{"compound": "monoclinic Ca2Y2Al4O11", "space_group": "Cm", "method": "r²SCAN", "K_0 [GPa]": 168}
{"compound": "tetragonal Ni6SbTe2", "space_group": "I-4m2", "method": "r²SCAN+rVV10", "shear modulus [GPa]": 30, "Young's modulus (Y) [GPa]": 83}
{"compound": "orthorhombic Na2VO3", "space_group": "Pnma", "method": "Boltzmann equation in r²SCAN", "remark": "without scattering by spins", "κ_ph anisotropy (most conductive over least conductive direction) at room temperature in r2SCAN": 1.95, "κ_lat along the lowest-conductivity axis (T = 300 K, r²SCAN) [W/(m·K)]": 2.19, "average lattice thermal conductivity at room temperature from the Boltzmann transport equation with r2SCAN [W/(m·K)]": 2.98}
{"compound": "sphalerite (zinc sulphide)", "method": "DD-RSH-CAM with spin-orbit coupling", "computed E_gap [eV]": 4.11, "observed": "band gap = 3.6 eV (β, 0 K)"}
{"compound": "tetragonal Ag2MnSiS4", "space_group": "I-4", "system": "start: HSE06", "method": "G0W0 from HSE06", "HSE06+G0W0 band gap [eV]": 3.38, "minimum spin-conserving direct band gap (HSE06+G0W0) [eV]": 3.52, "splitting between majority- and minority-spin conduction band edges in HSE06-based G0W0 [eV]": 0.00, "VBM exchange splitting ΔE_ex (G₀W₀/HSE06) [eV]": 0.00}
{"compound": "HgSc2O4", "space_group": "C2/m", "method": "r²SCANh", "net spin moment [Bohr magnetons per atom]": 0.00}
{"compound": "tetragonal Sc3ZrO", "space_group": "P4/mmm", "method": "r²SCAN, for the best-conducting or the mean polarisation", "remark": "above a zero of ε1 at 1.00 eV that is too damped to count", "lowest plasmon energy ħω_p (highest-conductivity or averaged polarization) [eV]": 7.73}
{"compound": "chalcopyrite magnesium silicon arsenide", "system": "temperature: 300", "method": "Boltzmann equation in PBEsol", "mean κ_L at room temperature (BTE, PBEsol) [W/(m·K)]": 11.41, "smallest principal value of the PBEsol BTE lattice thermal conductivity tensor at room temperature [W/(m·K)]": 10.85, "PBEsol-BTE phonon thermal conductivity anisotropy factor (maximum/minimum) at room temperature": 1.08, "average phonon linewidth-to-frequency ratio at room temperature from the Boltzmann transport equation with PBEsol [%]": 0.71, "fraction of lattice thermal conductivity due to wave-like tunneling at room temperature from the Boltzmann transport equation with PBEsol [%]": 1.13}
{"compound": "rhombohedral MgZnTi2O6", "space_group": "R3", "method": "HSE", "computed E_gap [eV]": 5.04}
{"compound": "cubic TlUO3", "space_group": "Pm-3m", "method": "r²SCAN", "site magnetic moment (max.) [μ_B]": 0.92, "magnetisation μ_0M [T]": 0.00, "energy gain of the FM state over the most stable alternative spin configuration [meV per magnetic atom]": -14}
{"compound": "MgZnO2", "space_group": "P3m1", "method": "r²SCAN", "static dielectric constant": 7.2}
{"compound": "ScTi2Pb", "space_group": "Cmcm", "method": "r²SCAN", "formation enthalpy [eV atom⁻¹]": -0.33}
{"compound": "hexagonal Mg2Pt3O8", "space_group": "P6_3mc", "method": "HSE", "computed E_g (direct) [eV]": 2.93}
{"compound": "trigonal Zr3Te4S2", "space_group": "P3m1", "method": "r²SCAN", "K_0 [GPa]": 21}
{"compound": "triclinic Ca5Mo2N7", "space_group": "P-1", "method": "r²SCAN", "optical permittivity ε_opt": 5.51, "minimum optical phonon frequency at q = 0 [cm-1]": 90, "ω_max(Γ) with LO–TO splitting [cm-1]": 903, "ω_min of the polar optical modes [cm-1]": 95, "birefringence Δn at zero frequency": 0.666}
{"compound": "FeUO4", "space_group": "Pca21", "method": "r²SCAN+U", "volume per atom [Å³/atom]": 12.7, "observed": "FeUO4 (Pbcn): volume = 12.42 Å³/atom (diffraction)"}
{"compound": "tetragonal InO (indium monoxide)", "space_group": "I4/mmm", "method": "r²SCAN", "net spin moment [Bohr magnetons per atom]": 0.00}
{"compound": "hexagonal NaNbSe2", "space_group": "P6_3/mmc", "method": "strained cells' stresses (r²SCAN+rVV10)", "longitudinal elastic constant supplied to AMSET [GPa]": 134}
{"compound": "monoclinic TlIn3S5", "space_group": "C2/m", "method": "r²SCAN+rVV10", "shear modulus [GPa]": 19, "Young's modulus (Y) [GPa]": 49}
{"compound": "monoclinic double perovskite Sr2CaMoO6", "method": "r²SCAN+rVV10", "formation enthalpy [eV atom⁻¹]": -2.99}
{"compound": "monoclinic MgZn2Te3", "space_group": "Cc", "method": "r²SCAN's bands fitted to HSE06's (with spin-orbit coupling)", "input bandgap (HSE06+SOC) [eV]": 2.30}
{"compound": "NaCl-type erbium arsenide", "method": "r²SCAN", "principal plasma energy ratio ħω_p,mid/ħω_p,max": 1, "α_sol (flat surface) [%]": 63, "light transmittance τ_v of a layer of thickness 10 nm under daylight illumination [%]": 40, "−ε′/ε″ (532 nm)": 0.00, "optical reflectance for 532 nm light [%]": 35, "polarization contrast in reflectance at 532 nm [points]": 0}
{"compound": "orthorhombic Cu3Mg2O5", "space_group": "Cmmm", "method": "r²SCAN+U with independent particles and r²SCAN+U's gap", "ε_∞ (IPA)": 6.76, "absorption coefficient at 589 nm [per μm]": 35.25, "maximum theoretical power conversion efficiency (PCE) of a solar absorber layer 30 nm thick [%]": 13.9}
{"compound": "orthorhombic Sr2CeO4 (distrontium cerate)", "space_group": "Pbam", "method": "AMSET without the carriers' screening of phonons (r²SCAN's bands fitted to HSE06's, with spin-orbit coupling)", "electron mobility at 900 K (AMSET) [cm²/(V s)]": 0.0, "maximum n-type power factor at 900 K (AMSET) [μW/(cm K²)]": 0.4, "n-type Seebeck coefficient S (10¹⁹ cm⁻³, 900 K, AMSET) [μV K⁻¹]": -667, "ZT at optimal n-type doping (T = 900 K, assumed κ_L)": 0.03, "μ_e (AMSET, 900 K, second-best axis) [cm²/(V s)]": 0.0, "polar optical phonon scattering rate of electrons in the pure crystal at 900 K [per ps]": 1390.3}
{"compound": "LiBa2In7", "space_group": "P-4m2", "method": "r²SCAN+rVV10", "net spin moment [Bohr magnetons per atom]": 0.00}
{"compound": "cubic Cd2Sn3O8", "space_group": "P4_332", "method": "HSE", "computed E_g (direct) [eV]": 3.11}
{"compound": "orthorhombic Ba2In2O5 (barium indate)", "space_group": "Pbca", "method": "r²SCAN", "volume per atom [Å³/atom]": 18.3, "observed": "Ba2In2O5 (Ima2): volume = 16.97 Å³/atom (diffraction)"}
{"compound": "Ti2Mo3", "space_group": "I4/mmm", "system": "spin-orbit: if heavy", "method": "linear response in r²SCAN", "electron-phonon coupling constant": 1.07}
{"compound": "CeAg2Si2", "space_group": "I4/mmm", "method": "r²SCAN", "remark": "the magnetic order is undecided", "net spin moment [Bohr magnetons per atom]": 0.00}
{"compound": "tetragonal BiCuMg30O32(001) surface", "space_group": "P4/mmm", "method": "r²SCAN", "specific surface energy [J/m^2]": 0.75}
{"compound": "FeSi-type ruthenium monosilicide", "space_group": "P2_13", "method": "r²SCANh", "volume per atom [Å³/atom]": 12.9}
{"compound": "orthorhombic CdSnAsP", "space_group": "I2_12_12_1", "method": "r²SCAN+rVV10", "formation enthalpy [eV atom⁻¹]": -0.17}